First-principles data

| Compound | Space group | Case | expt. | Theory | Remark | Result |
|---|---|---|---|---|---|---|
| Lu2Si2O7 | P2_1/m | - | Lu2Si2O7 (C2/m): volume = 12.51 Å³/atom (293 K, diffraction) | DFT-PBEsol | - | volume 12.2 Å³ per atom |
| Rb2NaSbCl6 | Fm-3m | - | - | HSEsol | - | calculated band gap 3.83 eV |
| TiNbGe2 | Pmm2 | - | - | PET-OMat-S (machine-learned potential) | doubtful: it relaxed to a cell whose proportions differ from the given one's by over 8% | lowest optical phonon at the zone centre (negative if imaginary) 96.93 cm⁻¹ |
| Li6MnCl8 | Fm-3m | - | - | PET-OMat-S (machine-learned potential) | - | shear modulus (Hill average) 17.04 GPa; Young's modulus (Hill average) 42.02 GPa; elastic constant C11 42.53 GPa; elastic constant C12 18.08 GPa; elastic constant C44 21.28 GPa; Poisson's ratio (Hill average) 0.233 |
| Sc2LuAlO6 | P-6m2 | at 6 GPa | - | DFT (r2SCAN) | - | hole mass (harmonic mean over directions) 1.466 m_e |
| Ba3Zr2SnO9 | Cmmm | - | - | SevenNet-l3i5 (machine-learned potential) | - | shear modulus (Hill average) 88.57 GPa; Young's modulus (Hill average) 221.2 GPa; Poisson's ratio (Hill average) 0.249; longitudinal speed of sound in a polycrystal 6.505 km/s; transverse speed of sound in a polycrystal 3.761 km/s; elastic Debye temperature 502.3 K |
| ZrTaSiGe | Pmm2 | -1% biaxial strain in the (010) plane | - | DFT-PBEsol | - | longest distance from Zr to its first shell of neighbours 3.181 Å; strain normal to the (010) plane 1.007 % |
| CsNaSe | F-43m | - | - | GW (G₀W₀@LDA) | - | calculated smallest direct gap 3.003 eV |